{"compound": "tetragonal Pb4AuAgCa2", "space_group": "P-4m2", "method": "r2SCAN+SOC", "remark": "doubtful: it includes the strain energy of another functional's geometry", "formation energy referenced to the P4/nmm phases of CaAgPb2 and CaAuPb2 [meV atom⁻¹]": -5.476}
{"compound": "hexagonal Sn3Pd2IrLa3", "space_group": "P-62m", "system": "(10-10) face, film 13.1 angstroms in thickness", "method": "r2SCAN", "⟨dNN⟩ [Å]": 2.878, "film thickness measured between the outermost atomic centers [Å]": 11.71, "shortest interatomic distance d_min [Å]": 2.770}
{"compound": "orthorhombic AgK2As", "space_group": "Cmcm", "method": "GW (G0W0 from r2SCAN)", "calculated largest gap near EF [eV]": 1.866, "calculated energy separation between the highest filled and lowest empty states [eV]": 1.866}
{"compound": "triclinic InAu2Ag3", "space_group": "P1", "method": "r2SCAN", "electronic DOS in a window of about ±0.4 eV centered on the Fermi energy [states/eV per atom]": 0.281, "formation energy referenced to the R32 phases of Ag5In and Au5In [meV atom⁻¹]": -51.06}
{"compound": "tetragonal BeCN2", "space_group": "I-42d", "system": "(110) face, film 5.4 angstroms in thickness", "method": "r2SCAN+D4", "calculated Eg^dir [eV]": 5.403}
{"compound": "paramontroseite vanadium dioxide", "space_group": "Pnma", "system": "rhodium atom occupying a vanadium lattice site (Rh_V), substituted fraction x = 1/8", "method": "r2SCAN", "a-axis lattice constant [Å]": 9.281, "b [Å]": 2.861, "c [Å]": 4.807, "doped-site bond distance d_avg, averaged over the 6 nearest neighbours [Å]": 2.005, "relative change in volume per atom [%]": 0.814}
{"compound": "hexagonal InPdPtLa", "space_group": "P6_3mc", "system": "(10-10) face, film 8.0 angstroms in thickness", "method": "optB86b-vdW", "remark": "doubtful: it includes the strain energy of another functional's geometry", "γ_surf [J m-2]": 1.52}
{"compound": "rhombohedral gallium antimonide", "space_group": "R-3m", "system": "neutral gallium vacancy (VGa), 28-site supercell, μ_Ga at the Ga-rich limit", "method": "optPBE-vdW", "formation energy E_f [eV]": 1.53}
{"compound": "KNiRhCl6", "space_group": "P312", "system": "neutral Kr interstitial, 27-atom cell", "method": "r2SCAN", "largest host-atom relaxation distance [Å]": 0.571}
{"compound": "rhombohedral Mo2Nb2O11", "space_group": "R-3m", "method": "optB86b-vdW", "remark": "doubtful", "hole effective mass (harmonic mean over directions) [m_0]": 2.337}
{"compound": "trigonal Pd7Pt2", "space_group": "P-31m", "system": "(11-20) face, film 7.1 angstroms in thickness", "method": "PBEsol", "work function Φ [eV]": 5.25}
{"compound": "LiMgCl2Br", "space_group": "P21/m", "system": "(010) surface, 9.4 Å film", "method": "PET-OMat-S+D3(BJ) (machine-learned potential)", "γ_surf [J m-2]": 0.41}
{"compound": "Mg6PtIn2", "space_group": "P31m", "system": "Cd substituting for In, 1 in 12", "method": "PET-OMAD-S (machine-learned potential)", "substitutional energy [eV]": 0.09}
{"compound": "TiVC", "space_group": "I41md", "method": "PBEsol", "volume [A^3/atom]": 11.7}
{"compound": "D022 Ni3W", "system": "(100) face, film 3.5 angstroms in thickness", "method": "HISS+SOC", "electronic DOS in a window of about ±0.2 eV centered on the Fermi energy [states/eV per atom]": 0.550}
{"compound": "monoclinic Ga4TeSeS2", "space_group": "Pm", "system": "two-dimensional structure, 3-layer", "method": "LDA", "remark": "doubtful", "electron affinity χ [eV]": 4.16}
{"compound": "hexagonal close-packed aluminum", "method": "r2SCAN-L", "electronic DOS in a window of about ±0.4 eV centered on the Fermi energy [states/eV per atom]": 0.433}
{"compound": "hexagonal AlPt2Y", "space_group": "P6_3/mmc", "method": "LDA", "electronic DOS in a window of about ±0.2 eV centered on the Fermi energy [states/eV per atom]": 0.499}
{"compound": "tetragonal Sn2YMg", "space_group": "P4/mmm", "system": "neutral magnesium vacancy (VMg), simulation box of 32 atoms", "method": "r2SCAN+SOC", "electronic DOS in a window of about ±0.4 eV centered on the Fermi energy [states/eV per atom]": 0.452}
{"compound": "YPt2Al3", "space_group": "P-3m1", "system": "Sn substituting for Al, 1 in 27", "method": "TM", "remark": "doubtful: it includes the strain energy of another functional's geometry", "substitutional energy [eV]": 0.70}
{"compound": "orthorhombic lead dioxide", "space_group": "Pnma", "system": "(001) face, film 11.3 angstroms in thickness", "method": "AM05", "remark": "doubtful: it includes the strain energy of another functional's geometry", "γ_surf [J m-2]": 1.20}
{"compound": "monoclinic Sn4Pb6S6Te3Se", "space_group": "Cm", "method": "PET-MAD-S 1.6 (machine-learned potential)", "volume [A^3/atom]": 28.8}
{"compound": "orthorhombic Pd2W", "space_group": "Immm", "system": "(100) face, film 4.1 angstroms in thickness", "method": "r2SCAN", "work function Φ [eV]": 4.78}
{"compound": "FeBi2F8", "space_group": "C2/m", "method": "r2SCAN+rVV10", "E_form [eV/atom]": -2.55}
{"compound": "tetragonal potassium manganese chloride", "space_group": "I4/mcm", "system": "sulfur atom occupying a chlorine lattice site (SCl) (2-fold site), substituted fraction x = 1/24", "method": "HSE06", "a-axis lattice constant [Å]": 6.990, "c [Å]": 10.22, "doped-site bond distance d_avg, averaged over the 2 nearest neighbours [Å]": 2.518, "relative change in volume per atom [%]": -0.745}
{"compound": "orthorhombic ytterbium(II) bromide", "space_group": "Pnnm", "system": "(001) face, film 10.6 angstroms in thickness", "method": "r2SCAN", "remark": "4f levels left out", "electron affinity χ [eV]": 1.86}
{"compound": "orthorhombic barium orthosilicate", "method": "AM05", "remark": "doubtful: it includes the strain energy of another functional's geometry", "E_form [eV/atom]": -3.08, "lab value": "formation enthalpy -2297 kJ/mol (298 K, calorimetry)"}
{"compound": "monoclinic Al2Ag3Cu3Ni2", "space_group": "Pm", "method": "PBEsol+SOC", "electronic DOS in a window of about ±0.4 eV centered on the Fermi energy [states/eV per atom]": 0.644, "largest single-site spin moment (m_max) [Bohr magnetons]": 0.228, "largest single-atom μ_orb (magnitude) [Bohr magnetons]": 0.025}
{"compound": "rhombohedral Zn5Cd2S5Te2", "space_group": "R3m", "method": "r2SCAN", "a-axis lattice constant [Å]": 4.058, "c [Å]": 69.81}
{"compound": "tetragonal FeRu2V5", "space_group": "I4/mmm", "system": "(100) face, film 6.2 angstroms in thickness", "method": "HISS", "work function Φ [eV]": 4.78}
{"compound": "orthorhombic ZrSrSb2O8", "space_group": "Cmmm", "method": "r2SCAN+rVV10", "hole effective mass (harmonic mean over directions) [m_0]": 2.676}
{"compound": "tetragonal AlPt2Hf2Sb", "space_group": "I-42d", "method": "r2SCAN+D3(BJ)", "CBM effective mass [m_0]": 0.74}